| Compound | Symmetry | measured | Functional | Result |
|---|---|---|---|---|
| Pt$_2$Au$_2$IrO$_5$ | P4/mbm, #127 | - | r2SCAN meta-GGA | net magnetic moment μ 0.00 μB per atom |
| Sn4As2Se | P-3m1 | - | r2SCAN+rVV10 | volume per atom 25.7 A^3/atom |
| CrSbSe3 | Pnma | saturation moment per atom = 0.6 μB (polycrystal, saturation magnetisation by VSM at 1.8 K) | r2SCAN+rVV10 | net magnetic moment μ 0.60 μB per atom |
| Mg3SbP | R3c | - | r2SCAN+rVV10 | crystal density 3.23 g/cm³; E$_{coh}$ per atom 2.96 eV/atom |
| TlInO$_2$ | I$\bar{4}$2d, #122 | - | r2SCAN meta-GGA | crystal density 7.73 g/cm³; E$_{compound}$ − E$_{competing}$ phases 174 meV/atom; E$_{coh}$ per atom 3.78 eV/atom |
| Be$_2$SiON$_2$ | P6$_3$mc, #186 | - | r2SCAN meta-GGA | formation energy per atom -1.90 eV/atom |
| Ni$_5$SbSe$_2$ | I4/mmm, #139 | - | r2SCAN meta-GGA | modulus of elasticity in shear 25 GPa; Young's modulus (Y) 61 GPa |
| VOF | P2$_1$2$_1$2$_1$, #19 | - | r2SCAN+U | net magnetic moment μ 0.67 μB per atom |